DFT results

Calculations on fct iron platinum with WC yield a density of states within about 0.4 eV of the Fermi level of 0.785 states/eV per atom, a spin polarisation near the Fermi level of -26.01 % and a largest spin moment on one atom of 2.844 μB. Experimentally, it has an ordered moment of 2.8 μB (for Fe, by neutron diffraction, on a bulk sample). Calculations on a neutral missing Mg atom (V_Mg) (next to 2 In and 10 Mg) in InMg₇ (C2/m) (32-atom cell) with mBEEF yield a density of states within about 0.4 eV of the Fermi level of 0.416 states/eV per atom. With rev-vdW-DF2, we obtain for a Li dopant on an Ag site (Li_Ag) in Ag₂Au₂Sr (I4/mmm) (1 in 10) a density of states within about 0.4 eV of the Fermi level of 0.334 states/eV per atom. With hybrid DFT (HSE06), we obtain for a Pd dopant on a Pt site (Pd_Pt) in PtRh₇ (Fm3̄m) (1 in 4) a density of states within about 0.4 eV of the Fermi level of 0.936 states/eV per atom. With DFT (PBEsol), we obtain for Cu₃Ag (P4/mmm) a density of states within about 0.4 eV of the Fermi level of 0.290 states/eV per atom. With DFT (r2SCAN), we obtain for V₅S₈ (pentavanadium octasulfide) (C2/m) a density of states within about 0.4 eV of the Fermi level of 0.498 states/eV per atom, a spin polarisation near the Fermi level of 17.53 % and a largest spin moment on one atom of 1.698 μB. As measured, it has an ordered moment of 1.5 μB (for V, neutron diffraction). Calculations on a neutral Sc-on-Ir antisite defect (Sc_Ir) in IrSc₂O₆ (P4₂/mnm) (36-atom cell) with r2SCAN+rVV10 (remark: doubtful: the average over energy may be far from the value at the Fermi level itself, and can even change the other way) yield a density of states within about 0.4 eV of the Fermi level of 0.489 states/eV per atom. With hybrid DFT (HSE06), we obtain for IrRuTaSc (F4̄3m) a density of states within about 0.4 eV of the Fermi level of 0.641 states/eV per atom. Calculations on neutral interstitial Hf (Hfᵢ) in ordered Hf₁.₅Zr₀.₅Mn (P4/mmm) (24-atom cell) with HISS yield a density of states within about 0.4 eV of the Fermi level of 0.507 states/eV per atom. Calculations on W substituting for Ta (4-fold site) in Ta10Ge5Si (F222) (1 in 20) with SCAN+rVV10 yield a density of states within about 0.4 eV of the Fermi level of 0.404 states/eV per atom. With DFT (LDA), we obtain for Nb₈N (P4₂/mnm) a density of states within about 0.4 eV of the Fermi level of 0.904 states/eV per atom. Calculations on MgZr4Zn (P4/mmm) with DFT (r2SCAN) (remark: doubtful: it relaxed to a cell whose proportions differ from the given one's by over 8%) yield a density of states within about 0.4 eV of the Fermi level of 0.842 states/eV per atom. Calculations on a Ga dopant on a Si site (Ga_Si) in ZnBaSi (P6₃/mmc) (25% Ga) with DFT (LDA) yield a density of states within about 0.4 eV of the Fermi level of 0.555 states/eV per atom. With DFT (PBEsol), we obtain for Te substituting for In in rock-salt InN (Fm-3m) (1 in 16) a density of states within about 0.4 eV of the Fermi level of 0.078 states/eV per atom. Calculations on neutral interstitial Y (Yᵢ) in Ga₃Y (Pm3̄m) (32-atom cell) with DFT (PBEsol) yield a density of states within about 0.4 eV of the Fermi level of 0.399 states/eV per atom. With DFT (r2SCAN), we obtain for Pt substituting for W in WAs2 (C2/m) (5% Pt) a density of states within about 0.4 eV of the Fermi level of 0.375 states/eV per atom. With DFT (LDA), we obtain for a neutral missing Pt atom (V_Pt) (site 3 of 5) in In₃Pt₁₂Ti (P4/mmm) (32-atom cell) a density of states within about 0.4 eV of the Fermi level of 0.606 states/eV per atom. With hybrid DFT (HSE06), we obtain for In₃AuPd₄ (P4/mmm) a density of states within about 0.4 eV of the Fermi level of 0.301 states/eV per atom. Calculations on MgHfCu4 (F-43m) with MS-B86bl yield a density of states within about 0.4 eV of the Fermi level of 0.400 states/eV per atom. Calculations on a neutral missing Pt atom (V_Pt) (next to 3 Ni and 9 Pt) in NiPt₃ (P6̄m2) (36-atom cell) with DFT (PBEsol) yield a density of states within about 0.4 eV of the Fermi level of 1.540 states/eV per atom, a spin polarisation near the Fermi level of -34.95 % and a largest spin moment on one atom of 0.921 μB. With hybrid DFT (HSE06), we obtain for a Nb dopant on a Mo site (Nb_Mo) in CuMo (P4/mmm) (1 in 16) a density of states within about 0.4 eV of the Fermi level of 0.537 states/eV per atom. With DFT (PBEsol), we obtain for a Sb dopant on an Al site (Sb_Al) (site 1 of 2) in D022 titanium trialuminide (1 in 27) a density of states within about 0.4 eV of the Fermi level of 0.397 states/eV per atom. Calculations on AlPdSrBa (R3m) with hybrid DFT (HSE06) yield a density of states within about 0.4 eV of the Fermi level of 0.757 states/eV per atom. Calculations on 1T-vanadium disulfide with r2SCAN+D3(BJ) yield a density of states within about 0.4 eV of the Fermi level of 0.576 states/eV per atom, a spin polarisation near the Fermi level of 68.04 % and a largest spin moment on one atom of 1.123 μB. Calculations on a neutral Sb vacancy (4-fold site) in Ca2Pd4InSb3 (P-4m2) (30-atom cell) with r2SCAN+rVV10+SOC yield a density of states within about 0.4 eV of the Fermi level of 0.495 states/eV per atom. Calculations on Bi₄SnSc₅ (I4/m) with r2SCAN+SOC yield a density of states within about 0.4 eV of the Fermi level of 0.312 states/eV per atom. Calculations on a Rh dopant on a Co site (Rh_Co) in CoIrTi₂ (R3̄m) (1 in 8) with DFT (r2SCAN) yield a density of states within about 0.4 eV of the Fermi level of 0.591 states/eV per atom, a spin polarisation near the Fermi level of 3.80 %, a net spin moment of the cell of 1.711 μB and a largest spin moment on one atom of 1.684 μB. Calculations on Bi substituting for Au in Pd2AuSe3 (P-3m1) (1 in 6) with hybrid DFT (HSE06) yield a density of states within about 0.4 eV of the Fermi level of 0.150 states/eV per atom. Calculations on Al₃Ir₂ (P3̄m1) with OFR2 yield a density of states within about 0.4 eV of the Fermi level of 0.482 states/eV per atom. Calculations on a neutral Sc interstitial in ScFe2SnO6 (R3) (40-atom cell) with TASK yield a density of states within about 0.4 eV of the Fermi level of 0.224 states/eV per atom, a spin polarisation near the Fermi level of 5.12 %, a net spin moment of the cell of 0.509 μB and a largest spin moment on one atom of 3.828 μB. Calculations on a neutral missing Sc atom (V_Sc) in Ga₄CoRuSc₃ (P3) (27-atom cell) with optB88-vdW yield a density of states within about 0.4 eV of the Fermi level of 0.625 states/eV per atom. Calculations on a neutral H interstitial defect (Hᵢ) in MoTiW₂S₈ (Pmm2) (24-atom cell) with r2SCAN+D3(BJ) yield a density of states within about 0.4 eV of the Fermi level of 0.180 states/eV per atom.